compound  symmetry  case  method  remark  volume per atom [Å³/atom]  expt.
CdLaMg4  P4/mmm, #123  -  r2SCAN+rVV10  -  24  -
ZnRhCuTa  I-4m2, #119  -  LDA  doubtful: it relaxed to a cell whose proportions differ from the given one's by over 8%  14  -
wurtzite zinc sulfide  P63mc, #186  -  PET-OMat-S (machine-learned potential)  -  20  volume = 19.81 Å³/atom (diffraction)
Ba3AsCl3  Pm-3m, #221  -  N12  -  37  -
pyrite-type magnesium peroxide  -  +3% axial strain in the [001] direction  WC  -  10  -
Mo4WRu  P4/mmm  -  PBEsol  -  15  -
Ag4HfMg  Cmmm, #65  external pressure of 1.5 GPa  HSE06  -  18  -
CoZnB  P4/nmm, #129  -  r2SCAN  -  10  -